| compound | symmetry | system | method | remark | mean atomic volume [Å3/atom] | measured |
|---|---|---|---|---|---|---|
| cubic ScPtPdIn | F-43m | under biaxial strain of -3.6% in the (111) plane | mBEEF | - | 16.6 | - |
| triclinic Ba2Te2SeS | P1 | under biaxial strain of +2.4% in the (001) plane | PET-OMat-S (machine-learned potential) | - | 38.8 | - |
| tetragonal PtZn2Al | P4/mmm | - | MACE-MPA-0 (machine-learned potential) | - | 14.5 | - |
| orthorhombic Sr2Au3Si | Pmm2 | - | DFT (PBEsol) | - | 23.9 | - |
| rhombohedral Cu2TeBr6 | R-3 | - | rev-vdW-DF2 | - | 28.5 | - |
| tetragonal LaRh2GaGe | I4mm | - | DFT (LDA) | - | 17.9 | - |
| AlB2-type VB2 | P6/mmm | - | PET-MAD-S 1.6 (machine-learned potential) | - | 7.7 | volume 7.93 Å³/atom (295 K, diffraction) |
| delafossite ScCuO2 | R-3m | - | HISS | - | 12.7 | volume 12.75 Å³/atom (diffraction) |
| orthorhombic CsKAuBi | Ama2 | - | Hartree-Fock | - | 47.2 | - |
| rhombohedral Sr2ScTaO6 | R-3 | - | SevenNet-0+D3(BJ) (machine-learned potential) | - | 13.2 | - |
| orthorhombic Ga2BrCl | Amm2 | - | HSE06+D3(BJ) | doubtful: it relaxed to a cell whose proportions differ from the given one's by over 8% | 27.1 | - |
| tetragonal W3Fe5 | P4/mmm | at 1.5 GPa | DFT (PBEsol) | - | 12.5 | - |
| tetragonal In4GeS3 | I4/mmm | -1% [100] uniaxial strain | HSE12 | - | 21.9 | - |
| Ga4As3Sb | R3m | - | DFT (LDA) | - | 23.6 | - |
| orthorhombic InAl4P3As2 | Imm2 | under biaxial strain of -1.2% in the (001) plane | hybrid DFT (HSE06) | - | 22.1 | - |
| trigonal Zn6S3Se2Te | P3m1 | under biaxial strain of +1.5% in the (0001) plane | DFT (r2SCAN) | - | 22.5 | - |